DFT (r2SCAN) predicts that the (221) surface of Ta2CrRe in Fm-3m (no spin) has a work function φ of 4.1 eV.
DFT (r2SCAN) gives a neutral vacancy on the lanthanum sublattice in LaAg₂ in Imma a change in total cell magnetization due to one vacancy of 0.00 Bohr magnetons.
HSE06 with spin-orbit coupling where it matters, averaged at 300 K, over all directions gives zincblende MgTe an average hole effective mass (HSE06) of 0.93 mₑ.
DFT (r2SCAN) gives a (112)-oriented TiPd₅Si surface in P4/mmm (remark: on (112), O next to Ti, H to Pd) an E_ads(dissociated H₂O, adjacent fragments, r2SCAN) of -1.88 eV.
r2SCAN+rVV10 predicts that In₁₅Ge₁₆TcTe₄₈ in C2 has a calculated density of 5.97 g/cm^3, an energy relative to competing phases of 11 meV atom⁻¹, a cohesive energy of the solid of 3.14 eV/atom and a N(EF) of 0.00 per eV per atom.
r2SCAN+rVV10 predicts that a (010)-oriented GaAlTe₃ surface in Cc has a surface energy σ of 0.5 J/m².
r2SCAN+D4 predicts that monoclinic GeP in C2/m has an average volume per atom of 22 Å³ per atom. Measurements on it find a volume of 20.75 Å³/atom (90 K, diffraction).
r2SCANh gives ZrVO₄ in P2/c a maximum local magnetic moment of 0.76 Bohr magnetons, a μ0M of 0.00 T and an E(lowest non-FM order) − E(FM) of -2 meV per magnetic atom.
DFT (r2SCAN) predicts that the (001) surface of CsGdSiS4 in P212121 has a r2SCAN molecular adsorption energy of H₂ of -0.05 eV.
hybrid DFT (HSE06) gives Y₇Mn₈SbTe₈O₄₈ in P1̄ an E_form of -2.0 eV/atom.
DFT (r2SCAN) predicts that YSc₁₅Ta₁₆O₆₄ in C2 has a calculated density of 6.91 g/cm^3, an energy relative to competing phases of 4 meV atom⁻¹ and a cohesive energy of the solid of 7.37 eV/atom.
r2SCAN+U predicts that In₂VO₅ in Pna2₁ has an average volume per atom of 12 Å³ per atom. Experimentally, In2VO5 (Pnma) has a volume of 11.62 Å³/atom (diffraction).
r2SCAN+U+rVV10 gives K₃MoCl₆ in P2₁/c a theoretical band gap Eg of 3.8 eV.
DFT (r2SCAN) gives a neutral vacancy on the oxygen sublattice in TaO in Pm3̄m (O-rich regime) an energy of formation of 5.6 eV.
RPBE gives a (0001)-oriented CoRu₇ surface in P6̄m2 an adsorption energy of atomic nitrogen at the GGA-RPBE level of -0.95 eV.
r2SCANh predicts that Al₂SiSe in I4̄2d has an average volume per atom of 23 Å³ per atom.
DFT (r2SCAN) predicts that NaRh₄Ge₆ in I4̄2m has an E_form of -0.4 eV/atom.
r2SCAN+rVV10 predicts that GaCrTeO₆ in P4₂nm (remark: or more) has a hole effective mass in the heaviest direction of 50 mₑ.
r2SCAN+rVV10 predicts that Tl₂MgCl₈ in C2/m has a bulk modulus B of 17 GPa.
hybrid DFT (HSE06) predicts that BiAl₇₂O₇₂N₂₃ in P3m1 has a bandgap calculated with spin–orbit coupling (SOC) of 2.37 eV.
r2SCAN+rVV10 predicts that a (221̄)-oriented AgSn₂Se₃ surface in C2/m has a work function φ of 4.6 eV.
DFT (PBEsol) gives a (211)-oriented VCr surface in Pm3̄m (NSP calculation) a work function φ of 4.1 eV.
DFT (r2SCAN) gives ErPdZn in P6̄2m an E_form of -0.8 eV/atom.
r2SCAN+rVV10 gives AgIn₃₁P₃₂ in P4̄3m a G of 24 GPa and a Young modulus of 65 GPa.